Computed values

formula  space group  system  method  remark  result  measured
ordered MoSSe0.5Te0.5  #8  2D sheet, 1-layer-thick film  r2SCAN+D3(BJ)  -  ΔHf -0.7 eV atom⁻¹  -
BaPt3(11-20) surface  #166  9.1 Å thick film  optPBE-vdW  -  DOS within ~0.2 eV of EF 0.774 states/eV per atom  -
TiMnIrZn(110) surface  #216  6.3 Å thick film  r²SCAN  doubtful  average nearest-neighbor distance ⟨dNN⟩ 2.539 Å; distance between the top and bottom atomic planes of the slab 4.607 Å; smallest interatomic separation 2.450 Å  -
CeCoSb2(100) surface  #129  8.6 Å thick film  PBEsol  -  net spin moment 0.0 μB per atom  -
Cs3Rb2CuSb2  R-3m  (11-20) surface, 12.5 Å film  PBEsol  -  E_surf 0.3 J/m^2  -
NiB2SiO6  #148  Fe incorporated on the Ni sublattice (FeNi), 1 in every 7 substituted  r2SCANh  -  total magnetization of the cell 16 Bohr magnetons; maximum spin magnetic moment on a single atom 3.638 Bohr magnetons  -
Sc4Al3N7  #12  neutral Al vacancy (VAl) (site 2 of 2), 42-atom supercell  r2SCAN+rVV10  doubtful: the moment doesn't fit the electron count, so bands are partly filled on this k-mesh  total magnetization of the cell 1.468 Bohr magnetons; maximum spin magnetic moment on a single atom 0.247 Bohr magnetons  -
fluorite-type platinum dialuminide  #225  Hg incorporated on the Al sublattice (HgAl), 1 in every 16 substituted  AM05  -  DOS within ~0.4 eV of EF 0.382 states/eV per atom  -
barium triselenide (BaSe3)  #63  -  HSE06  -  calculated lowest direct bandgap 1.159 eV  BaSe3 (P-421m): smallest direct gap = 1.7 eV (powder, optical absorption edge)
ordered PtSe0.25S1.75  #6  -  LDA  doubtful: it includes the strain energy of another functional's geometry  enthalpy of mixing ΔH_mix from the R-3m end members PtS2 and PtSe2 2.038 meV atom⁻¹  -
ordered Hf0.5Zr2.5AlN  #38  -  PBEsol  -  calculated E_gap 0.0 eV  -
AuTlS2  P4/mbm  (100) surface, 7.4 Å film  PBEsol  -  valence band maximum below the vacuum level 5.2 eV  -
Sr2Sc2Bi2S  I4/mmm  (100) surface, 9.7 Å film  HISS  -  calculated E_gap 0.0 eV  -
MgZnIn  -  (11-20)-cut slab, thickness ≈ 9 Å  HSE06  -  work function Φ 4.1 eV  -
NbWO4  I41md  (110) surface, 7.3 Å film  r²SCAN  -  average nearest-neighbor distance ⟨dNN⟩ 1.939 Å; distance between the top and bottom atomic planes of the slab 7.624 Å; smallest interatomic separation 1.865 Å  -
Sn5Ge2Si5  Pm  Al substituting for Si (site 4 of 5), 20% Al  PBEsol  -  DOS within ~0.4 eV of EF 0.185 states/eV per atom  -